Calculated properties

formula  symmetry  case  measured  functional  remark  result
tetragonal KCoF3  P4/mmm  uniaxial strain ∥ [001]: +0.75%  unstrained KCoF3 (P4/mmm): ordered moment 3.33 μB (powder, for Co, neutron diffraction)  LDA  -  mean density of states in a window of roughly ±0.4 eV centred on E_F 0.712 states/eV per atom; largest atomic spin magnetic moment 2.572 μ_B
trigonal MnFe3Al2  P-3m1  -  -  r²SCAN  -  mean density of states in a window of roughly ±0.4 eV centred on E_F 0.897 states/eV per atom; spin polarization near E_F -53.16 %; largest atomic spin magnetic moment 2.940 μ_B
trigonal Na2BeSnP2  P3m1  -  -  LDA  -  electron effective mass 0.38 mₑ
cubic Ni7Mg  Fm-3m  -  -  r²SCAN  doubtful  average volume per atom 11.0 Å3/atom
rhombohedral SrLa2SnO6  R-3  at the lattice parameters of CaLa2SnO6  -  SCAN  -  directionally averaged hole effective mass (harmonic mean) 1.096 mₑ
InBr3  -  2D sheet  -  HSEsol  -  computed lowest direct bandgap 4.175 eV
Li2CrBr5  Cm  -  -  HSE  -  magnetic moment per atom 0.00 μB per atom
trigonal LaLuAl2O6  P-3m1  at p = 15 GPa  -  PET-OMat-S (machine-learned potential)  -  average volume per atom 11.6 Å3/atom
Al2Sn2O7  C2/c  -  -  SevenNet-l3i5 (machine-learned potential)  -  frequency of the lowest Γ-point optical mode (negative values denote imaginary frequencies) 82.32 cm⁻¹
monoclinic SrV2MoO8  C2/m  -  -  MACE-MPA-0 (machine-learned potential)  -  compression modulus 71 GPa
trigonal W2VS4Se2  P3m1  NSP calculation  -  rev-vdW-DF2  -  mean density of states in a window of roughly ±0.4 eV centred on E_F 0.283 states/eV per atom; energy relative to the ferromagnetically initialized configuration 29.75 meV per V atom
monoclinic Co2Hf3Ge4  C2/m  -  -  r²SCAN  doubtful: it includes the strain energy of another functional's geometry  ΔH_f -0.52 eV atom⁻¹
rhombohedral CdInAsS  R3m  -  -  r²SCAN  -  compression modulus 59 GPa
hexagonal LaZnGe  P6_3/mmc  -  -  WC  -  mean density of states in a window of roughly ±0.2 eV centred on E_F 0.736 states/eV per atom; G_Hill 58.82 GPa; polycrystalline Young's modulus (Hill) 142.0 GPa; second-order elastic constant C11 176.3 GPa; second-order elastic constant C12 45.29 GPa; second-order elastic constant C13 46.66 GPa
monoclinic SrHg2InBi  C2/m  biaxial ε_∥ = +1%, (010) plane  -  r²SCAN  -  cell length a 12.93 Å; unit-cell parameter b 5.098 Å; lattice parameter c 10.31 Å; mass density 9.078 g/cc; mean nearest-neighbour distance 3.000 Å; minimum first-shell coordination distance d_min of Sr 3.354 Å
tetragonal ZrNbPd12Sb2  I4/mmm  -  -  PET-OMat-S (machine-learned potential)  -  average volume per atom 16.4 Å3/atom